Calculated properties

A (110)-oriented surface of ScCo (Pm-3m) (6.5 Å thick layer) was studied in DFT (PBEsol), where its maximum local spin moment equals 0.045 μB.
Within DFT (PBEsol), BaZrIr (P4/nmm) is found to have an average volume per atom of 26.9 Å³ per atom.
Within DFT (PBEsol), Cu2TeSe3 (Cc) is found to have an average volume per atom of 22.2 Å³ per atom.
Within DFT (PBEsol), a (10-11)-oriented surface of Rh3Sn4 (R-3m) (7.0 Å thick layer) is found to have a density of electronic states g(E) within roughly 0.2 eV on either side of the Fermi level of 0.586 states/eV per atom.
Within DFT (PBEsol), mercury substituting for zinc in HfTiZn2 (Fm-3m) (1/16 substitution) is found to have a density of electronic states g(E) within roughly 0.4 eV on either side of the Fermi level of 0.640 states/eV per atom.
Within DFT-LDA, the (100) surface of InAl4N5 (I-4) (10.6 Å film) is found to have a calculated band-gap energy of 0.79 eV. In experiments on Al0.8In0.2N (alloy, P63mc), the band gap is 4.24 eV (film, along c, 300 K, spectroscopic ellipsometry).
Within hybrid DFT (HSE06), carbon substituting for nitrogen (next to 3 Nb and 3 Zr) in HfZrNb2N4 (P-6m2) (1/16 substitution) is found to have a substitution energy E_sub of 1.35 eV.
Within vdW-DF-C09, a (11-20)-oriented surface of CoPdNi5 (R3m) (6.3 Å thick layer) is found to have a calculated band-gap energy of 0.00 eV.
Neutral interstitial carbon in Pt3Cu8 (C2/m) (33-site supercell) was studied in EV93, where its density of electronic states g(E) within roughly 0.4 eV on either side of the Fermi level equals 0.369 states/eV per atom.
Within r²SCAN+rVV10, a (110)-oriented surface of IrCo2Al (P4/mmm) (9.2 Å thick layer) is found to have a surface energy σ of 2.17 J m-2.
Neutral interstitial oxygen in NbPt8 (I4/mmm) (27-site supercell) was studied in DFT (r2SCAN), where its largest atomic shift in the host crystal equals 0.292 Å.
Within DFT (r2SCAN), a (010)-oriented surface of PtNi2Ag3O6 (C2/m) (4.5 Å thick layer) is found to have a net magnetization of 0.25 μB per atom.
Within r²SCAN+SOC, cadmium substituting for lithium in Li2CuAs (P-3m1) (1/36 substitution) (remark: doubtful: it includes the strain energy of another functional's geometry) is found to have a substitution energy E_sub of 1.94 eV.
Within DFT (PBEsol), a (10-11)-oriented surface of Fe2Co3 (R-3m) (8.5 Å thick layer) (remark: not the ground state) is found to have a net magnetization of 2.03 μB per atom.
A neutral silicon vacancy (site 6 of 7) in GeSi15 (R3) (32-atom host supercell, Si-rich regime) was studied in DFT (r2SCAN), where its energy of formation equals 2.24 eV.
MnZnGa4O8 (F-43m) was studied in DFT (r2SCAN), where its net magnetization equals 0.36 μB per atom.
A (110)-oriented surface of ZrTaC (C2/m) (12.1 Å thick layer) was studied in hybrid DFT (HSE06), where its density of electronic states g(E) within roughly 0.2 eV on either side of the Fermi level equals 0.507 states/eV per atom.
A (100)-oriented surface of V4NiGa (Cmmm) (5.9 Å thick layer) was studied in DFT (r2SCAN), where its density of electronic states g(E) within roughly 0.2 eV on either side of the Fermi level equals 1.019 states/eV per atom.
Within DFT (PBEsol), Pb substituting for Ta in C15 TaV2 (Fd-3m) (1 in 8) is found to have a substitution energy E_sub of 1.38 eV.
SrLaGe4 (I-4m2) was studied in TM, where its calculated band-gap energy equals 0.00 eV.
Within TM, La8FeGa2 (P-1) is found to have a density of electronic states g(E) within roughly 0.4 eV on either side of the Fermi level of 0.995 states/eV per atom.
Titanium substituting for zirconium (site 2 of 2) in ScZr3Rh12 (P4/mmm) (1/6 substitution) was studied in DFT (PBEsol), where its density of electronic states g(E) within roughly 0.4 eV on either side of the Fermi level equals 0.914 states/eV per atom.
A (100) surface slab of KGeF3 (film thickness ~14 Å, plane indexed on the ordered lattice, Na replacing the outermost K atoms) was studied in HISS, where its calculated lowest direct bandgap equals 4.833 eV.
Hafnium substituting for scandium in ScTa2Al4 (I4/mmm) (1/4 substitution) was studied in DFT (PBEsol), where its density of electronic states g(E) within roughly 0.4 eV on either side of the Fermi level equals 0.445 states/eV per atom.
Within WC, the (101) surface of Rh4Pt5Zn (P4/mmm) (10.8 Å film) is found to have a work function of 4.67 eV.
IrPdNi2Si2 (P4mm) was studied in DFT (r2SCAN), where its lattice constant a equals 3.497 Å and its c lattice constant equals 6.053 Å.
Within hybrid DFT (HSE06), a (100)-oriented surface of K2CdSiTe4 (I-42m) (8.5 Å thick layer) is found to have a surface energy σ of 0.16 J m-2.
Within GW (G0W0 from PBEsol), a (001)-oriented surface of Ca2MgS3 (Immm) (11.6 Å thick layer) is found to have a calculated band-gap energy of 3.94 eV.
Ta5NbN3 (R3) was studied in r²SCAN+SOC, where its density of electronic states g(E) within roughly 0.4 eV on either side of the Fermi level equals 0.409 states/eV per atom.
Within DFT (r2SCAN), tin substituting for arsenic (next to 4 Ga) in In3Ga5As8 (Fmm2) (1/16 substitution) is found to have a calculated ε(lowest unoccupied) − ε(highest occupied) of 0.000 eV.
Within DFT (PBEsol), Rb5Cl4I (C2/m) is found to have a θ_D from the mean sound velocity of 155.5 K.
A (101)-oriented surface of La2PdO2 (I4/mmm) (11.3 Å thick layer) was studied in hybrid DFT (HSE06) (remark: doubtful: the gap is so narrow that the bands may be crossed or inverted), where its calculated band-gap energy equals 0.03 eV.